{"formula": "Ca3SnO5", "sg": "I4/mcm", "xc": "SevenNet-0 (machine-learned potential)", "cell volume per atom [A^3/atom]": 14.5}
{"formula": "La2SnCl2", "sg": "R-3m", "xc": "PET-OMat-S+D3(BJ) (machine-learned potential)", "incompressibility [GPa]": 24}
{"formula": "ScWMo4", "sg": "C2/m", "xc": "PBEsol", "cell volume per atom [A^3/atom]": 15.9}
{"formula": "SnPb2TeO4Br2", "sg": "Amm2", "case": "(100)-plane biaxial strain: +1.2%", "xc": "HSE06", "longest Te–X distance (X = first-shell neighbor) [angstrom]": 1.994, "lattice strain Δd/d_0 of the (100) planes [%]": -0.437}
{"formula": "InGa3P2Sb2", "sg": "Cmm2", "case": "Cmm2 site ordering", "xc": "r2SCAN", "cell volume per atom [A^3/atom]": 25.7}
{"formula": "C4H4Br2HgN2", "sg": "C2/c", "xc": "HSE06+D3(BJ)", "cell volume per atom [A^3/atom]": 14.1, "measured": "volume = 14.99 Å³/atom (293 K, diffraction)"}
{"formula": "Pt5S8Se2", "sg": "P-3m1", "case": "at p = 1 GPa", "xc": "HSE06+D3", "calculated minimum vertical band gap [eV]": 1.387}
{"formula": "CO2", "sg": "Pnma", "case": "at p = 2 GPa", "xc": "HSE06+D3", "calculated minimum vertical band gap [eV]": 8.625, "directional harmonic mean hole mass ⟨1/m_h*⟩⁻¹ [m_0]": 3.301}
{"formula": "CrRh", "sg": "Pmma", "xc": "PBEsol+DMFT", "max. long-lived d moment (PM state) [μB]": 0.566, "maximum instantaneous local moment of a d shell [μB]": 2.194, "QP mass enhancement": 1.482}
{"formula": "CuAlF5", "sg": "Immm", "xc": "PBEsol", "calculated band gap E_g [eV]": 0.00}
{"formula": "Cu3Fe2Co", "sg": "Pm", "case": "at p = 4 GPa", "xc": "PBEsol+DMFT", "max. long-lived d moment (PM state) [μB]": 2.028, "maximum instantaneous local moment of a d shell [μB]": 2.451}
{"formula": "NbWPt2Te8", "sg": "Pmm2", "xc": "OFR2", "density of states N(E) averaged over approximately E_F ± 0.4 eV [states/eV per atom]": 0.489}